First-principles data

SnSi5 (C2/m); r2SCAN; calculated Eg^dir 0.551 eV
In2B3As2Sb3 (R3m); PBEsol; ΔHf 0.28 eV/atom
AuMoTi2 (P4/mmm); PET-MAD-S 1.6 (machine-learned potential); C44 67.48 GPa; Poisson's ratio (Voigt–Reuss–Hill average) 0.308; polycrystalline longitudinal sound velocity 4.907 km s⁻¹; S-wave velocity of the polycrystalline material 2.586 km s⁻¹; Debye temperature derived from elastic moduli 340.1 K
β′-molybdenum(VI) oxide; DD-r²SCANH; calculated Eg^dir 2.907 eV; vs lab value: MoO3 (orthorhombic alpha-MoO3, Pnma): smallest direct gap 3.2 eV (nanostructure, diffuse reflectance spectroscopy)
AlPt5Hf (P4/mmm); M11-L; electronic density of states near the Fermi level (within about 0.2 eV) 0.220 states/eV per atom
SrPtZn (P63/mmc), on the lattice of BaPtZn; SevenNet-l3i5 (machine-learned potential); lowest optical phonon frequency at Γ (imaginary shown as negative) 33.97 cm⁻¹
Ga2Co2Sr (I4/mmm); r2SCAN; electronic density of states near the Fermi level (within about 0.2 eV) 0.348 states/eV per atom
ReRb2CsO4 (I-4); HISS; calculated Eg^dir 4.071 eV
BiTiTe2 (P-6m2); TM; V/N 28.2 Å³ per atom
Mg2Zn2S3Te (R3m); PBEsol+D3(BJ); V/N 22.3 Å³ per atom
ZnCo2V (P4/mmm); r²SCAN-L; calculated bandgap energy 0.00 eV
WCrSb4 (I422); PBEsol+DMFT; highest long-lived on-site d-electron moment in the paramagnetic (PM) phase 2.899 μ_B; largest instantaneous d-electron local moment 3.301 μ_B
Bi2P2Te4I3Br (Cm); rVV10; bulk elastic modulus 23 GPa
MoN2F4 (P-1), -1.6% uniaxial strain along [100]; HSE06; largest local magnetic moment (spin contribution) 1.214 μ_B
LaRhGe (P-6m2); PET-OMat-S (machine-learned potential); V/N 22.8 Å³ per atom
Ag2CdSiSTe3 (Cm); PBEsol; bulk elastic modulus 48 GPa
HfYGe (P4/nmm); r2SCAN (remark: without LO-TO splitting); highest optical phonon frequency at Γ 182 cm⁻¹
GaInCdSe2Te2 (C2), +2.4% uniaxial strain along [001]; TASK; calculated bandgap energy 2.05 eV
Hf2Ti2Se3S5 (P1); rVV10; calculated bandgap energy 0.16 eV
Gd2Si2O7 (gadolinium pyrosilicate) (C2/m); HSE06; magnetic moment per atom 1.27 μ_B/atom
Al2GaInSb4 (P-4m2); r²SCAN+D4; calculated Eg^dir 0.887 eV
GaB4As5 (Cm); PBEsol; V/N 15.1 Å³ per atom
Rb2TeBr3Cl3 (Cm); SevenNet-l3i5 (machine-learned potential); V/N 36.0 Å³ per atom
CuAuSb (F-43m); r2SCAN; lowest optical phonon frequency at Γ (imaginary shown as negative) 87.10 cm⁻¹
AlInP2 (P3m1), at 4 GPa; r2SCAN; V/N 21.9 Å³ per atom
Pb2Zn2CaBa (P-3m1); r2SCAN; electronic density of states near the Fermi level (within about 0.2 eV) 0.154 states/eV per atom
YCu2Si2 (I4/mmm); PET-OMAD-S (machine-learned potential); V/N 15.3 Å³ per atom
orthorhombic nickel monosilicide (Pnma), +2.25% uniaxial strain along [010]; r2SCAN; d_max from Ni to its first coordination shell 2.699 Å; average transverse strain -0.911 %
GaAl4NAs4 (I-4); LAK (remark: doubtful: it includes the strain energy of another functional's geometry); ΔHf -0.62 eV/atom
Cs3K2AgSb2 (R-3m); r2SCAN; lowest optical phonon frequency at Γ (imaginary shown as negative) 34.64 cm⁻¹; direction-averaged optical dielectric constant 6.109; mean long-wavelength refractive index 2.472
Ag2FePd3 (P4/mmm); r²SCAN+rVV10; V/N 15.1 Å³ per atom
Rb2GeCl2Br4 (C2/m); r2SCAN (remark: doubtful); hole conductivity effective mass (directional harmonic mean) 1.096 m0